Calculated properties

GGA-PBEsol predicts that Sr₂CaWO₆ (#225) has a volume of 14.0 Å^3/atom. As measured, Sr2CaWO6 (P21/c) has a volume of 13.84 Å³/atom (293 K, diffraction).
GGA-PBE predicts that orthorhombic lanthanum tantalate (under biaxial strain of +1.5% in the (001) plane) has a volume of 14.1 Å^3/atom. Experiment gives unstrained LaTaO4 (Cmc21) a volume of 13.63 Å³/atom (diffraction).
GGA-PBE gives double perovskite strontium magnesium tungstate (#87) a volume of 12.7 Å^3/atom.
GGA-PBEsol predicts that platinum monosulfide (#131) (under biaxial strain of -1.5% in the (100) plane) has a volume of 18.0 Å^3/atom. When unstrained PtS (P42/mmc) is measured, the volume is 18.36 Å³/atom (diffraction).
GFN1-xTB (tight binding) gives ordered Sn₀.₇Si₀.₃ (#160) a volume of 30.1 Å^3/atom.
PBEsol+D3 predicts that PbHgI4 (P3m1) has a volume of 36.5 Å^3/atom.
r²SCAN predicts that Sr₂PbTiO₆ (#123) has a volume of 13.6 Å^3/atom.
PET-MAD-S 1.6 (machine-learned potential) predicts that ordered Si₀.₅Ge₀.₅ (#51) has a volume of 21.4 Å^3/atom.
GGA-PBE predicts that ordered Ta₀.₇₅Nb₀.₂₅C (#65) has a volume of 11.2 Å^3/atom.
DFT-LDA gives Ti₂Ga (#194) (P = 2.5 GPa) a volume of 14.8 Å^3/atom. Experimentally, Ti2Ga (P63/mmc) at ambient pressure has a volume of 16.15 Å³/atom (diffraction).
GGA-PBEsol predicts that NaMnAs (#129) (under biaxial strain of +2.4% in the (110) plane) has a volume of 19.7 Å^3/atom. Experiment gives unstrained NaMnAs (P4/nmm) a volume of 20.87 Å³/atom (diffraction).
GGA-PBEsol predicts that CoAl₃ (#123) has a volume of 13.9 Å^3/atom.
GGA-PBE gives Bi (Im-3m) a volume of 31.5 Å^3/atom. When Bi (R-3m) is measured, the volume is 35.38 Å³/atom (diffraction).
PBE+D3(BJ) gives Mg₁₀AlBi (#5) a volume of 21.8 Å^3/atom.
rSCAN predicts that B20 MnSi (P213) (remark: doubtful) has a volume of 11.8 Å^3/atom. In experiments on MnSi (P213), the volume is 11.84 Å³/atom (diffraction).
GGA-PBEsol gives TaPO₅ (#15) (under biaxial strain of -3.6% in the (100) plane) a volume of 12.1 Å^3/atom. When unstrained TaPO5 (P21/c) is measured, the volume is 14.08 Å³/atom (diffraction).
MACE-MPA-0 (machine-learned potential) predicts that Co₃Pd (#12) has a volume of 12.2 Å^3/atom.
Stillinger-Weber (force field) gives ordered Hg₀.₅Zn₀.₅Te (#156) (+0.5% uniaxial strain parallel to [0001]) a volume of 30.9 Å^3/atom.
DFT-LDA gives YSc2N3 (C2/m) a volume of 12.0 Å^3/atom.
GGA-PBEsol gives CoRuSi₂ (#99) (P = 9 GPa) a volume of 11.6 Å^3/atom.
r²SCAN+rVV10 predicts that InBP₂ (#115) has a volume of 17.7 Å^3/atom.
GGA-PBEsol gives ordered Sn₀.₂₅Si₀.₇₅ (#160) (-1.5% uniaxial strain parallel to [0001]) a volume of 23.1 Å^3/atom.
GGA-PBEsol predicts that magnesium arsenide (#224) (under biaxial strain of +2.4% in the (001) plane) has a volume of 24.1 Å^3/atom. In experiments on unstrained Mg3As2 (Pn-3m), the volume is 22.70 Å³/atom (diffraction).
PBE+U predicts that NaV2F7 (Cmmm) has a volume of 13.0 Å^3/atom.
PET-MAD-S 1.6 (machine-learned potential) predicts that Sc₂GaAlN₄ (#47) (P = 5 GPa) has a volume of 10.0 Å^3/atom.
PET-OMat-S (machine-learned potential) predicts that Cs₄MnNi₃F₁₂ (#166) has a volume of 16.9 Å^3/atom.
PET-OMat-S (machine-learned potential) predicts that Sr₂HfZrO₆ (#25) (P = 3 GPa) has a volume of 14.1 Å^3/atom.
optB88-vdW predicts that WMo₂ReS₈ (#25) (-0.75% uniaxial strain parallel to [001]) has a volume of 18.3 Å^3/atom.
PET-OMAD-S (machine-learned potential) gives MgLiSn (F-43m) a volume of 21.5 Å^3/atom.
SevenNet-0 (machine-learned potential) predicts that In₂GaAlO₆ (#146) (under biaxial strain of +1.6% in the (0001) plane) has a volume of 11.3 Å^3/atom.
DFT-LDA predicts that HgCd₄S₃Se₂ (#160) has a volume of 25.7 Å^3/atom.
GGA-PBEsol gives ordered Hf₀.₅Ti₀.₅S₂ (#166) a volume of 16.9 Å^3/atom.